Computed values

DFT (r2SCAN) run on Ag2 I4 Zn1 in P-42m finished: softest optical mode frequency at q = 0 (negative if unstable) = 25.91 cm⁻¹, average ε_∞ = 4.341, isotropically averaged refractive index n(λ → ∞) = 2.084, birefringence Δn (n_e − n_o) = 0.018
DFT (r2SCAN) run on Al1 Mo5 in Cmmm, cell parameters taken from Ta5Al finished: electronic DOS in a window of about ±0.2 eV centered on the Fermi energy = 0.952 states/eV per atom
AM05 run on Ba1 Bi1 O6 Pt1 in P312, -1% uniaxial strain parallel to [11-20] finished: computed energy band gap = 0.00 eV
hybrid DFT (HSE06) run on InBr2I in P63/mmc finished: enthalpy of formation = -0.46 eV atom⁻¹
GFN1-xTB (tight binding) run on C1 Si6 Sn1 in P-42m (remark: without LO-TO splitting) finished: highest Γ-point phonon frequency = 474 cm⁻¹
DFT (PBEsol) run on MoZrCrRu in P4mm finished: θ_D from the mean sound velocity = 389.5 K
vdW-DF-cx run on Cu4 Pb1 Sn1 Te6 in Cm finished: electronic DOS in a window of about ±0.4 eV centered on the Fermi energy = 0.389 states/eV per atom
hybrid DFT (HSE06) run on chalcopyrite CuAlSe2, +2.25% uniaxial strain parallel to [110] finished: computed energy band gap = 2.23 eV [experiment: unstrained CuAlSe2 (chalcopyrite, I-42d): band gap 2.7 eV (direct)]
mBEEF run on Ba3 Lu4 O9 in R3 (remark: doubtful: it includes the strain energy of another functional's geometry) finished: enthalpy of formation = -3.48 eV atom⁻¹
v2-sregTM run on Ca4 Cd1 Cu1 O6 in C2/m finished: net magnetic moment μ = 0.08 μB/atom
SCAN+rVV10 run on C54-TiSi2, +2.4% uniaxial strain parallel to [001] finished: cell volume per atom = 14.2 A^3/atom [experiment: unstrained TiSi2 (Fddd): volume 14.14 Å³/atom (diffraction)]
DFT-LDA run on Al2 Bi5 In4 P1 in P3m1 finished: cell volume per atom = 32.6 A^3/atom
rVV10 run on Ga1 S1 Sb3 Te5 in R3m finished: enthalpy of formation = -0.14 eV atom⁻¹
HSE06+D3(BJ) run on Cl2 F1 O1 P1 in P21/c, P = 8 GPa finished: computed energy band gap = 7.29 eV
DFT (PBEsol) run on Ba2CdO3 in Immm finished: softest optical mode frequency at q = 0 (negative if unstable) = -135.2 cm⁻¹
DFT (r2SCAN) run on MgZnTe2 in P-4m2, +1.5% biaxial strain in the (100) plane finished: unit cell dimension c = 6.432 Å, density = 4.516 g cm⁻³, mean distance to the closest neighbouring atom = 2.711 Å, minimum distance from Te to its nearest neighbors = 2.676 Å, longest Te–X distance (X = first-shell neighbor) = 2.805 Å, strain perpendicular to the (100) plane = -1.053 %
PET-OMat-S (machine-learned potential) run on Ga1 Ni1 Ru1 Si1 in Pmmm finished: cell volume per atom = 12.7 A^3/atom
r²SCANh run on As1 Ba4 Bi1 O8 in Cmmm, cell parameters taken from Ba4BiSbO8 finished: computed direct gap E_g,dir = 2.804 eV
DFT (PBEsol) run on Pb3Sn3S4Se2 in P3m1 finished: softest optical mode frequency at q = 0 (negative if unstable) = 30.52 cm⁻¹
DFT (PBEsol) run on S3 Te4 Zn7 in Imm2 finished: cell volume per atom = 23.9 A^3/atom
PBEsol+DMFT run on Ni2 Pt1 Si2 in P4/mbm finished: largest paramagnetic-state d-shell local moment at long times = 0.000 μB, largest instantaneous d-shell magnetic moment = 0.945 μB, m*/m_band = 1.083
TM run on Ir1 Sr2 in Fm-3m finished: cell volume per atom = 31.0 A^3/atom
DFT (r2SCAN) run on Ti6Mn3Tl2In in Cmmm finished: average distance from Tl to its 12 nearest neighbors = 3.024 Å
DFT (r2SCAN) run on Ge1 Ni2 Ru2 Si1 in P4mm finished: electronic DOS in a window of about ±0.2 eV centered on the Fermi energy = 0.504 states/eV per atom, spin polarisation near the Fermi level = -40.74 %, maximum local spin moment = 1.165 μB, direction-averaged Drude plasma frequency = 3.168 eV, in-plane Drude plasma frequency = 3.246 eV, ħω_p,c = 3.007 eV